Formula; Space group; Case; Functional; Volume [Å³ per atom]; expt.
AlRhNiMn₄Ge; Pmm2; -; DFT (r2SCAN); 13.4; -
rock-salt LiCl; Fm3̄m; -; r²SCAN0; 16.6; volume = 17.00 Å³/atom (diffraction)
Cu3NiO4; P-1; -; r²SCAN+U; 10.1; -
Al₆FeCrZrHf₃; R3m; -; DFT (r2SCAN); 16.9; -
Co₃V₅Y; P3m1; -; DFT (r2SCAN); 14.8; -
Ga₂O; P4/nmm; -; DFT (r2SCAN); 16.5; -
Hf₂SiN₄; Fd3̄m; -; DFT (r2SCAN); 11.5; -
Th₂AsON; I4̄m2; -; r²SCAN+rVV10; 19.4; -
In2Sn3Si2; P1; -; DFT (r2SCAN); 28.8; -
VTmO₃; Pnma; -; r²SCAN+U; 10.9; -
NiCo₂Na₃GeAs₂; Pmmn; nonmagnetic calculation; DFT (r2SCAN); 17.5; -
NiCaN; P4₂/mmc; -; DFT (r2SCAN); 14.6; volume = 14.98 Å³/atom (diffraction)